Ti2TaNbC4 (P2/m) was studied in PBEsol, where its volume per atom equals 10.5 Å³ per atom.
Within LDA, Cu2MnSnSSe3 (Cm) is found to have a volume per atom of 21.5 Å³ per atom.
Within r²SCAN+SOC, CaLaPt4 (Immm) is found to have a volume per atom of 22.3 Å³ per atom.
Within MACE-MPA-0 (machine-learned potential), Ag2MnSiS3Se (Cm) is found to have a volume per atom of 22.6 Å³ per atom.
BaSrCu2S2F2 (P4mm) was studied in PET-MAD-S 1.6 (machine-learned potential), where its volume per atom equals 17.8 Å³ per atom.
Ge4S7Te (Pm) was studied in HSE06+D3(BJ), where its volume per atom equals 19.9 Å³ per atom.
Ta3W2Ru (P4/mmm) was studied in PBEsol, where its volume per atom equals 16.2 Å³ per atom.
Within PBEsol, Ba4Bi2O (I4/mmm) is found to have a volume per atom of 36.0 Å³ per atom.
Within PBEsol, NaCaBi (F-43m) is found to have a volume per atom of 34.2 Å³ per atom.
Within r²SCAN+D4, AgSeO3 (P2_1/m) ((001) in-plane biaxial strain of +4.5%) is found to have a volume per atom of 13.0 Å³ per atom.
Within r²SCAN, B5As2P3 (R3m) is found to have a volume per atom of 12.5 Å³ per atom.
SbNbO4 (Cmc2_1) ((001) in-plane biaxial strain of +0.8%) was studied in PET-MAD-S 1.6+D3(BJ) (machine-learned potential), where its volume per atom equals 13.8 Å³ per atom. In the lab, unstrained SbNbO4 (Pna21) shows a volume of 13.47 Å³/atom (diffraction).
ScLa2Ga3 (P4/mmm) was studied in AM05, where its volume per atom equals 23.2 Å³ per atom.
LiAgGa2Te4 (I-4) was studied in PBEsol, where its volume per atom equals 29.5 Å³ per atom.
EuTi2Ir2 (I4/mmm) was studied in HSE06, where its volume per atom equals 19.8 Å³ per atom.
Li2MgCdN2 (R3m) was studied in BEEF-vdW, where its volume per atom equals 11.8 Å³ per atom.
Ag2CdSiS2Te2 (Fmm2) was studied in HSE06, where its volume per atom equals 26.9 Å³ per atom.
Within r²SCAN+SOC, Cs2K2AuCl3 (P4/mmm) is found to have a volume per atom of 39.3 Å³ per atom.
CdZn5S5Se (P3m1) was studied in LDA, where its volume per atom equals 20.3 Å³ per atom.
zinc-blende GaN (F-43m) ((110) in-plane biaxial strain of -1%) was studied in PET-MAD-S 1.6 (machine-learned potential), where its volume per atom equals 11.2 Å³ per atom. As measured, unstrained GaN (P63mc) has a volume of 11.52 Å³/atom (diffraction).
Rb2LiGaF6 (Fm-3m) was studied in LDA, where its volume per atom equals 12.6 Å³ per atom. When Rb2LiGaF6 (R-3m) is measured, the volume is 14.17 Å³/atom (diffraction).
BaCa3Se4 (P4/mmm) (P = 2 GPa) was studied in r²SCAN, where its volume per atom equals 28.1 Å³ per atom.
Within HSE06, SrCaPtAg (C2) is found to have a volume per atom of 27.1 Å³ per atom.
InAl4SbAs4 (R3m) ((11-20) in-plane biaxial strain of +0.5%) was studied in PET-OMAD-S (machine-learned potential), where its volume per atom equals 25.3 Å³ per atom.